Simulation summary

ZrO2 (space group P42/nmc), (100) surface, 5.4 Å film by TPSS (remark: doubtful: it includes the strain energy of another functional's geometry) -> γ_surf 1.62 J m-2; vs observed: ZrO2 (tetragonal, P42/nmc): mean surface energy 0.9 J/m² (powder, nanostructure, surface enthalpy, nanocrystalline, area from XRD crystallite size, oxide melt solution calorimetry)
monoclinic Ge₃Sb₂Se₆ (space group Cm) by LDA -> electronic density of states near the Fermi level (within about 0.4 eV) 0.172 states/eV per atom
trigonal MgCdZn₂S₄ (space group P3m1) by HSE06@PBE -> calculated lowest direct bandgap 2.741 eV
monoclinic Ni₈GeSi₃ (space group Pm) by r2SCAN+rVV10 -> electronic density of states near the Fermi level (within about 0.4 eV) 0.410 states/eV per atom
Zr₃S₄Se₂, neutral zirconium vacancy defect (Vac_Zr) (site 2 of 2) in a sheet, supercell size: 27 atoms by MS2 -> WF 6.59 eV
monoclinic W₂MoCrN₄ (space group Cm), neutral nitrogen vacancy defect (Vac_N) (next to 3 Cr and 3 W), supercell size: 24 atoms, reference: pure elements by GGA-PBEsol (remark: doubtful) -> defect formation energy 0.98 eV
trigonal MgCdTe₂ (space group P3m1), neutral tellurium vacancy defect (Vac_Te) (next to 3 Cd and 1 Mg), supercell size: 36 atoms by r²SCAN -> average nearest-neighbor outward relaxation at the defect site -0.187 Å, max. displacement of host atoms 1.445 Å
hexagonal La₃VO₆ (space group P6̄2m) by GGA-PBEsol -> cell volume per atom 19.7 Å^3/atom
pyrite-type AuSb₂, bismuth-on-antimony substitution (Bi_Sb), 1 of 16 replaced by optB88-vdW (remark: doubtful: it includes the strain energy of another functional's geometry) -> substitution energy 0.04 eV
monoclinic Al₄N₃P (space group Pm), neutral aluminum vacancy defect (Vac_Al) (site 1 of 4), +1.5% biaxial strain in the (001) plane of the ordered structure, 32-atom supercell, referenced to the pure elements by GGA-PBE -> defect formation energy 2.96 eV
HfSiO4 (space group I41md) by GGA-PBEsol -> cell volume per atom 10.1 Å^3/atom; vs observed: HfSiO4 (I41/amd): volume 10.73 Å³/atom (diffraction)
rhombohedral MgZn₄S₅ (space group R3m) by GGA-PBE (remark: without LO-TO splitting) -> top zone-centre optical mode 384 1/cm
PbCl2, sheet by GGA-PBEsol -> E_vac − E_CBM 4.29 eV
orthorhombic NiSi (space group Pmmn) by optB88-vdW -> electronic density of states near the Fermi level (within about 0.2 eV) 0.277 states/eV per atom, Fermi velocity averaged over the Fermi surface 5.893 10⁵ m/s
monoclinic Ta₂W₂Mo₂As₅P (space group Cm) by RPBE (remark: doubtful: it includes the strain energy of another functional's geometry) -> energy of mixing ΔE_mix (reference states: TaWMoP₃ and TaWMoAs₃, both in space group Amm2) 10.60 meV per atom
monoclinic ScAl₅In₂N₈ (space group P2/m) by GGA-PBEsol -> average distance from Sc to its 6 nearest neighbors 2.177 Å, average distance from Al to its 6 nearest neighbors 2.078 Å
monoclinic GeSi₂N₄ (space group Pm), neutral nitrogen vacancy defect (Vac_N) (site 6 of 8), supercell size: 28 atoms, reference: pure elements by MACE-MPA-0 (machine-learned potential) -> defect formation energy 3.62 eV
monoclinic In₃Ga₃Se₄Te₂ (space group Cm), 2D slab, 1 monolayer by PBE+D3(BJ) -> orientationally averaged effective hole mass (harmonic average) 1.944 m_0
ZrTiS4 (space group P-3m1), neutral S vacancy (next to 3 Zr), 24-atom cell by PBE+D3(BJ) (remark: doubtful: the moment doesn't fit the electron count, so bands are partly filled on this k-mesh) -> total spin moment ms of the cell 1.062 Bohr magnetons, maximum site-projected spin moment 0.127 Bohr magnetons
(110) CsCl-type GdZn surface, 5.0-Å-thick slab by GGA-PBEsol -> γ_surf 1.12 J m-2
ZrTiSe4 (space group P2/m), sheet, 1 layer by LDA -> WF 5.52 eV
trigonal Si₆Ge₅Sn (space group P3m1) by GGA-PBEsol -> lattice parameter a 3.971 Å, unit cell dimension c 19.55 Å
(100) orthorhombic ZrTiO₄ surface (space group Pmn2₁), 3.9-Å-thick slab by rigid-ion Morse (force field) -> γ_surf 0.83 J m-2
NiPS3 (space group C2/m), neutral Ni-on-S antisite (site 2 of 2), 30-atom cell by r2SCAN+rVV10 -> total spin moment ms of the cell 0.001 Bohr magnetons, maximum site-projected spin moment 1.357 Bohr magnetons